Calculated properties

C₄H₈N₃O₄As (No. 1) (on the lattice of C4H8N3O4P) was studied in B3PW91, where its theoretical E_g (direct) equals 5.063 eV.
Within DFT (r2SCAN), AgInSnTe₄ (No. 82) is found to have a theoretical E_g (direct) of 0.934 eV.
PbBi₂S₄ (No. 166) (-3% biaxial strain in the (0001) plane) was studied in r2SCAN+rVV10, where its theoretical E_g (direct) equals 1.187 eV.
Within hybrid DFT (HSE06), BaPtS₃ (No. 194) is found to have a theoretical E_g (direct) of 1.897 eV.
Within mTASK, MgGeN₂ (No. 166) is found to have a theoretical E_g (direct) of 4.529 eV. When MgGeN2 (Pna21) is measured, the band gap is 4.28 eV (film, optical transmittance).
Within hybrid DFT (HSE06), InAlS₂ (No. 46) is found to have a theoretical E_g (direct) of 1.984 eV.
C₆H₁₄N₂Te₁₀ (No. 2) (-1.6% uniaxial strain along [100]) was studied in HISS+SOC, where its theoretical E_g (direct) equals 1.644 eV.
Within DFT-LDA, C4H12F4O2Se2Sn2 (P-1) is found to have a theoretical E_g (direct) of 3.490 eV.